| Crystal | Symmetry | Case | Method | Remark | Result | measured |
|---|---|---|---|---|---|---|
| Sn3Zr2TiO9 | Amm2 | - | PBEsol | without LO-TO splitting | ω_max(Γ) 752 cm⁻¹ | - |
| magnesium sulfide MgS2 | #166 | - | r²SCAN | - | calculated bandgap 1.35 eV | - |
| InGaSeTe | P3m1 | +5.4% shear strain between [11-20] and [1-100] | HSE06@PBE | - | calculated smallest direct gap 0.815 eV | - |
| Hf5S2Se8 | P-3m1 | -1.5% biaxial strain in the (0001) plane | PBE+D3(BJ) | - | lattice strain perpendicular to the (0001) planes 0.553 % | - |
| wurtzite InAs | #186 | - | GFN1-xTB (tight binding) | - | VRH shear modulus G 14.36 GPa; polycrystalline Young's modulus (Hill) 39.50 GPa; single-crystal elastic constant C11 72.50 GPa; single-crystal elastic constant C12 45.34 GPa; single-crystal elastic constant C13 37.69 GPa; single-crystal elastic constant C33 90.94 GPa | InAs (F-43m): shear modulus 28 GPa, Young's modulus 74 GPa |
| titanium nitride TiN | - | - | WC | - | single-crystal elastic constant C44 169.2 GPa; Poisson's ratio (Voigt–Reuss–Hill average) 0.226; polycrystalline longitudinal sound velocity 10.11 km/s; isotropic aggregate VS 6.020 km/s; θD from the mean sound velocity 939.9 K | C44 163 GPa (cubic), Poisson's ratio 0.222 (ceramic, hot isostatically pressed at 180 MPa, about 99.3% dense, vibrating discs), longitudinal speed of sound 9.4 km/s (Brillouin scattering), transverse speed of sound 5.72 km/s (Brillouin scattering), Debye temperature 636 K (B1, calorimetric, computed per mole of metal atoms, not per mole of all atoms, low-temperature specific heat) |
| MgSnO3 | I4/mcm | - | PBE | - | ρ_calc 5.181 g/cc; mean NN distance 2.096 angstrom; lattice parameter along the a axis 5.565 angstrom; c-axis length 7.909 angstrom; ⟨d⟩ from the Sn site to its 6 NNs 2.053 angstrom | - |
| scandium tantalum oxide ScTaO4 | #2 | - | PBEsol | - | electron band mass 1.46 mₑ | - |
| NaAlSi2O6 jadeite | - | +1.5% biaxial strain in the (001) plane, other dimensions held | HSE06@PBE | - | calculated bandgap 7.16 eV | - |
| kesterite-type Cu2ZnSnSe4 | - | -2.25% uniaxial strain along [001], other dimensions held | PBE | - | mean NN distance 2.450 angstrom; shortest bond length from Sn to its first coordination sphere 2.605 angstrom; longest Sn–neighbour distance in the first coordination sphere 2.605 angstrom | - |
| BaSrTi2O6 | Imm2 | -1.2% uniaxial strain along [100] | rigid-ion Morse (force field) | doubtful | average volume per atom 12.4 Å3/atom | - |
| yttrium vanadium arsenide YVAs2 | #123 | -1.5% biaxial strain in the (001) plane | PBEsol | - | average volume per atom 19.7 Å3/atom | - |
| ruthenium cobalt silicide RuCoSi4 | #166 | at 16 GPa | PBE | - | average volume per atom 13.0 Å3/atom | - |
| tungsten titanium molybdenum selenide WTiMo2Se8 | #6 | - | rev-vdW-DF2 | - | average volume per atom 21.6 Å3/atom | - |
| hafnium zirconium silicide HfZrSi2 | #26 | +1.2% shear strain between [001] and [010] | PBEsol | - | calculated bandgap 0.00 eV | - |
| Ta2WCo9 | R3m | +0.75% uniaxial strain along [11-20] | PBEsol | - | mean transverse strain ε_trans -0.199 % | - |
| ZrSi2N4 | P21/m | - | PBEsol | - | calculated bandgap 1.89 eV | - |
| vacancy-ordered double perovskite Cs2TeBr6 | Fm-3m | - | PBEsol | - | ρ_calc 4.511 g/cc; mean NN distance 2.965 angstrom; lattice parameter along the a axis 10.87 angstrom; average distance from the Br site to the atoms in its nearest-neighbour shell 2.714 angstrom | a = 10.888 Å |
| FeTaP2I2 | #187 | +0.8% biaxial strain in the (0001) plane | PBE+D3(BJ) | - | average volume per atom 20.7 Å3/atom | - |
| LuTaO4 | P-4m2 | - | LDA | - | formation energy from the elements -3.43 eV/atom | - |
| demicheleite-(Cl) (BiSCl) | #62 | -0.5% biaxial strain in the (001) plane | PBE+D3(BJ) | - | hole eff. mass (directional harmonic avg.) 0.768 mₑ; strain energy per atom 0.172 meV per atom; average in-plane normal stress (+ tensile, − compressive) -0.189 GPa | - |
| sodium copper selenide NaCu4Se3 | #123 | - | PBE | - | formation energy from the elements -0.29 eV/atom | - |
| PbTiCO | P3m1 | - | rev-vdW-DF2 | - | ρ_calc 7.193 g/cc; mean NN distance 2.054 angstrom; lattice parameter along the a axis 3.420 angstrom; c-axis length 6.450 angstrom; ⟨d⟩ from the Ti site to its 4 NNs 2.006 angstrom | - |
| NbMo intermetallic | #35 | - | r²SCAN | - | average volume per atom 16.7 Å3/atom | - |